DFT results

Experiment gives CuCrO2 (R-3m) a C11 of 242 GPa (experimental value quoted from Aktas et al.). According to optB86b-vdW, delafossite CuCrO<sub>2</sub> has an isotropic shear modulus of 51.0 GPa, an isotropic Young's modulus of 138 GPa, an isotropic Poisson's ratio of 0.352, an elastic constant C11 of 193 GPa, an elastic constant C12 of 74.9 GPa and an elastic constant C13 of 145 GPa. In the lab, Cr2AlC (P63/mmc) shows a shear modulus of 116 GPa (sample of density 5.1 g/cm3), a Young's modulus of 288 GPa (sample of density 5.1 g/cm3) and a Poisson's ratio of 0.2. At the AM05 level, 211 MAX phase Cr<sub>2</sub>AlC shows an isotropic shear modulus of 148 GPa, an isotropic Young's modulus of 358 GPa, an isotropic Poisson's ratio of 0.209, an elastic constant C11 of 401 GPa, an elastic constant C12 of 91.4 GPa and an elastic constant C13 of 118 GPa. In experiments on LaB6 (Pm-3m), the Young's modulus is 478 GPa (CaB6 type), the Poisson's ratio is 0.2, the C11 is 474 GPa (single crystal, 200 K, ultrasonic) and the C12 is 18.2 GPa (single crystal, 300 K, sound velocity). At the r²SCANh level, LaB<sub>6</sub> (lanthanum boride) (space group Pm-3m) shows an isotropic shear modulus of 139 GPa, an isotropic Young's modulus of 332 GPa, an isotropic Poisson's ratio of 0.197, an elastic constant C11 of 497 GPa, an elastic constant C12 of 25.5 GPa and an elastic constant C13 of 25.5 GPa. In the lab, RbCl (Fm-3m) shows a shear modulus of 7.69 GPa (rock salt, 300 K, Hill average of single-crystal elastic constants, resonance), a Young's modulus of 21 GPa (cubic, polycrystal, 293 K), a Poisson's ratio of 0.29 (cubic, 293 K, polycrystal average from single-crystal data), a C11 of 36.45 GPa (rock salt, single crystal) and a C12 of 6.3 GPa (295 K). At the PBE level, rock salt RbCl (space group Fm-3m) shows an isotropic shear modulus of 7.67 GPa, an isotropic Young's modulus of 19.5 GPa, an isotropic Poisson's ratio of 0.271, an elastic constant C11 of 31.8 GPa, an elastic constant C12 of 5.4 GPa and an elastic constant C13 of 5.4 GPa. Experiment gives Os (P63/mmc) a shear modulus of 275.2 GPa (single crystal, Hill average of measured single-crystal constants), a Young's modulus of 620 GPa (hexagonal, 298 K), a Poisson's ratio of 0.25 (hcp, 298 K, annealed), a C11 of 749.5 GPa (single crystal, 300 K), a C12 of 229.9 GPa (single crystal, 300 K) and a C13 of 217.8 GPa (single crystal, 300 K). At the LAK level, Os (space group P6<sub>3</sub>/mmc) shows an isotropic shear modulus of 269 GPa, an isotropic Young's modulus of 661 GPa, an isotropic Poisson's ratio of 0.226, an elastic constant C11 of 743 GPa, an elastic constant C12 of 218 GPa and an elastic constant C13 of 216 GPa. Experimentally, SmAlO3 (Pnma) has a shear modulus of 123 GPa (perovskite, isotropic aggregate value). According to PBE0, SmAlO<sub>3</sub> (samarium aluminum oxide) (space group Pnma) has an isotropic shear modulus of 124 GPa, an isotropic Young's modulus of 307 GPa, an isotropic Poisson's ratio of 0.242, an elastic constant C11 of 302 GPa, an elastic constant C12 of 113 GPa and an elastic constant C13 of 115 GPa. Measurements on RuAl (Pm-3m) find a shear modulus of 106 GPa (polycrystal, experimental column of Table 8), a Young's modulus of 271 GPa (polycrystal, experimental column of Table 8) and a Poisson's ratio of 0.28 (polycrystal, experimental column of Table 8). According to r²SCAN+rVV10, CsCl-type RuAl has an isotropic shear modulus of 119 GPa, an isotropic Young's modulus of 303 GPa, an isotropic Poisson's ratio of 0.277, an elastic constant C11 of 354 GPa, an elastic constant C12 of 163 GPa and an elastic constant C13 of 163 GPa. When KZnF3 (Pm-3m) is measured, the shear modulus is 39.2 GPa (cubic perovskite, 295 K, Hill average of measured single-crystal elastic constants, ultrasonic pulse), the Poisson's ratio is 0.289 (perovskite, 295 K, Hill average of measured single-crystal constants, ultrasonic pulse), the C11 is 134.5 GPa and the C12 is 52.7 GPa. At the SCAN level, perovskite KZnF<sub>3</sub> (space group Pm-3m) shows an isotropic shear modulus of 41.7 GPa, an isotropic Young's modulus of 108 GPa, an isotropic Poisson's ratio of 0.298, an elastic constant C11 of 160 GPa, an elastic constant C12 of 53.9 GPa and an elastic constant C13 of 53.9 GPa. In experiments on RbF (Fm-3m), the shear modulus is 12.84 GPa (NaCl structure, polycrystal, 298 K, Voigt-Reuss-Hill average of single-crystal constants, from single-crystal elastic constants), the Young's modulus is 33.35 GPa (NaCl structure, polycrystal, 298 K, Voigt-Reuss-Hill average of single-crystal constants, from single-crystal elastic constants), the Poisson's ratio is 0.276 (298.15 K), the C11 is 55.25 GPa (NaCl structure, single crystal, 298 K, adiabatic, ultrasonic) and the C12 is 12.55 GPa (NaCl structure, single crystal, adiabatic, extrapolated to 0 K). According to PBE0, B1 RbF has an isotropic shear modulus of 13.9 GPa, an isotropic Young's modulus of 35.6 GPa, an isotropic Poisson's ratio of 0.281, an elastic constant C11 of 54.0 GPa, an elastic constant C12 of 13.7 GPa and an elastic constant C13 of 13.7 GPa. At the HSE06+D3 level, cubic ScF<sub>3</sub> shows an isotropic shear modulus of 44.2 GPa, an isotropic Young's modulus of 116 GPa, an isotropic Poisson's ratio of 0.307, an elastic constant C11 of 262 GPa, an elastic constant C12 of 18.8 GPa and an elastic constant C13 of 18.8 GPa. Measurements on RbI (Fm-3m) find a shear modulus of 4.9 GPa (polycrystal, 298 K), a Young's modulus of 13 GPa (polycrystal, 298 K), a Poisson's ratio of 0.304 (NaCl structure, polycrystal, 298 K, Voigt-Reuss-Hill average of single-crystal constants, from single-crystal elastic constants), a C11 of 25.56 GPa (cubic, single crystal, 300 K) and a C12 of 3.82 GPa (cubic, single crystal, 300 K). According to RPBE, rock salt RbI has an isotropic shear modulus of 4.08 GPa, an isotropic Young's modulus of 10.3 GPa, an isotropic Poisson's ratio of 0.261, an elastic constant C11 of 15.1 GPa, an elastic constant C12 of 3.2 GPa and an elastic constant C13 of 3.2 GPa. At the SCAN level, chalcopyrite CuAlS<sub>2</sub> shows an isotropic shear modulus of 39.2 GPa, an isotropic Young's modulus of 103 GPa, an isotropic Poisson's ratio of 0.309, an elastic constant C11 of 120 GPa, an elastic constant C12 of 70.5 GPa and an elastic constant C13 of 74.8 GPa. As measured, Bi12GeO20 (I23) has a shear modulus of 32 GPa, a Young's modulus of 82 GPa, a Poisson's ratio of 0.28, a C11 of 128 GPa (point group 23, single crystal) and a C12 of 30.5 GPa (point group 23, single crystal). According to MS2, sillenite-type Bi<sub>12</sub>GeO<sub>20</sub> has an isotropic shear modulus of 33.8 GPa, an isotropic Young's modulus of 85.7 GPa, an isotropic Poisson's ratio of 0.267, an elastic constant C11 of 125 GPa, an elastic constant C12 of 29.1 GPa and an elastic constant C13 of 29.1 GPa. When Hf2SnC (P63/mmc) is measured, the Young's modulus is 237 GPa. At the OFR2 level, Hf<sub>2</sub>SnC MAX phase shows an isotropic shear modulus of 91.4 GPa, an isotropic Young's modulus of 228 GPa, an isotropic Poisson's ratio of 0.248, an elastic constant C11 of 257 GPa, an elastic constant C12 of 70.1 GPa and an elastic constant C13 of 112 GPa. At the r²SCAN+D4 level, Nb<sub>2</sub>CAs MAX phase (space group P6<sub>3</sub>/mmc) shows an isotropic shear modulus of 132 GPa, an isotropic Young's modulus of 330 GPa, an isotropic Poisson's ratio of 0.249, an elastic constant C11 of 355 GPa, an elastic constant C12 of 122 GPa and an elastic constant C13 of 163 GPa. According to rev-vdW-DF2, cubic Hf3N4 (space group I-43d) has an isotropic shear modulus of 142 GPa, an isotropic Young's modulus of 357 GPa, an isotropic Poisson's ratio of 0.258, an elastic constant C11 of 450 GPa, an elastic constant C12 of 144 GPa and an elastic constant C13 of 144 GPa.